Computed values

PBEsol run on wurtzite zinc telluride (P6_3mc, #186) (remark: doubtful) finished: static dielectric constant = 11; vs measured: ZnTe (F-43m): static permittivity 10.1